YSn3 (Pm-3m): calculated and measured properties

Formation energy. Calculations give -0.403 eV/atom with PET-MAD-S 1.6 (machine-learned potential), -0.525 eV/atom with DFT-LDA and -0.509 eV/atom with optB86b-vdW. Experiment gives -209.2 kJ/mol, or -0.5421 eV/atom (formation enthalpy, calorimetry).

Lattice constant a. Calculations give 4.603 Å with DFT-LDA. Measurements give 4.667 Å (experimental value quoted from Kawashima et al.).

Debye temperature. Calculations give 200.5 K with DFT-LDA and 134.3 K with PET-MAD-S 1.6 (machine-learned potential). Measurements give 210 K (calorimetric).